DFT results

* Ti₂SiGe in P2/m, +3% biaxial strain in the (001) plane, other dimensions held: DFT-r2SCAN DOS near EF (about ±0.2 eV) 0.508 states/eV per atom
* HfTa3Si4 in Pm: DFT-PBE DOS near EF (about ±0.2 eV) 0.478 states/eV per atom
* Ag₂HgGe in F-43m: revTPSS DOS near EF (about ±0.2 eV) 0.425 states/eV per atom, mean Fermi speed 8.339 10⁵ m/s
* NbPtSe₂Te₂ in P2/m: PBE+D3(BJ) DOS near EF (about ±0.2 eV) 0.726 states/eV per atom
* IrCoSi₄ in R-3m, at 2 GPa: DFT-PBE DOS near EF (about ±0.2 eV) 0.356 states/eV per atom
* MnP-type IrSi in Pnma, at 10 GPa: DFT-r2SCAN DOS near EF (about ±0.2 eV) 0.323 states/eV per atom, Tm 2196 K; vs measured: IrSi (Pnma) at ambient pressure: melting point 1980 K
* B3SbP4 in P-4m2: DFT-PBE DOS near EF (about ±0.2 eV) 0.191 states/eV per atom
* WC₂ in P6₂22: DFT-PBEsol DOS near EF (about ±0.2 eV) 0.317 states/eV per atom
* ZrHf₃Si₄ in Pm: DFT-PBE DOS near EF (about ±0.2 eV) 0.243 states/eV per atom
* Zr₃V₃C₄ in P3m1: optB88-vdW (remark: doubtful) DOS near EF (about ±0.2 eV) 0.471 states/eV per atom
* β-Cr2N in P-31m: DFT-PBEsol DOS near EF (about ±0.2 eV) 1.005 states/eV per atom
* AlB2-type HfB₂, at 8 GPa: MS2 DOS near EF (about ±0.2 eV) 0.095 states/eV per atom
* Mo₂CoNi₂ in I4mm: DFT-PBEsol (remark: doubtful) DOS near EF (about ±0.2 eV) 1.056 states/eV per atom
* Ni₂GeSi in Pmc2₁, -1% biaxial strain in the (010) plane: DFT-PBEsol DOS near EF (about ±0.2 eV) 0.286 states/eV per atom, strain energy 2.220 meV atom⁻¹, average of the two in-plane principal stresses (tension taken as positive) -2.912 GPa
* AgCu₂Al in F-43m, at 3 GPa: DFT-PBEsol DOS near EF (about ±0.2 eV) 0.260 states/eV per atom, mean Fermi speed 12.56 10⁵ m/s
* NiCu in P-6m2: DFT-PBEsol (remark: doubtful) DOS near EF (about ±0.2 eV) 1.262 states/eV per atom